Calculations on InTe (R3m) with HSE06+D3(BJ) yield a calculated energy band gap of 0.98 eV. Measurements on InTe (I4/mcm) find a band gap of 0.22 eV (polycrystal, optical absorption). Calculations on InAl2As3 (I-4m2) with hybrid DFT (HSE06) yield a calculated energy band gap of 1.88 eV. Calculations on ZrMoN (Pmn21) with DFT-LDA yield a calculated energy band gap of 0.00 eV. With DFT-LDA, we obtain for NiRhAl3 (Cmcm) a calculated energy band gap of 0.00 eV.